{"formula": "rock-salt AgF", "xc": "RPBE", "calculated band gap [eV]": 0.00, "lab value": "band gap = 2.8 eV (4.8 K)"}
{"formula": "AgCu2Sb", "sg": "R-3m", "case": "at 4.5 GPa", "xc": "PBEsol", "calculated band gap [eV]": 0.00}
{"formula": "Hf₂ZrTiO₈", "sg": "Pmm2, #25", "case": "pressure: 3 GPa", "xc": "PBE", "calculated band gap [eV]": 2.73}
{"formula": "BaCaMg2O4", "sg": "P4/mmm", "case": "on the lattice of BaCaCd2O4", "xc": "PBE", "calculated band gap [eV]": 0.42}
{"formula": "beta-Si₃N₄", "case": "[0001] axis strained uniaxially by +3%", "xc": "PBEsol", "calculated band gap [eV]": 3.53, "lab value": "unstrained Si3N4 (amorphous): band gap = 5.0 eV (stoichiometric)"}
{"formula": "1T-HfS2", "sg": "P-3m1", "xc": "HSE06@PBE", "calculated band gap [eV]": 1.75, "lab value": "band gap = 1.96 eV (indirect)"}
{"formula": "Mg₅CdO₆", "sg": "C2/m, #12", "case": "(001) plane strained biaxially by +1.5%", "xc": "HSE06@PBE", "calculated band gap [eV]": 4.37}
{"formula": "NaCa₂LaTi₄O₁₂", "sg": "P4̄2m, #111", "case": "+1.6% biaxial strain in (100), no Poisson relaxation", "xc": "r²SCAN", "calculated band gap [eV]": 2.20}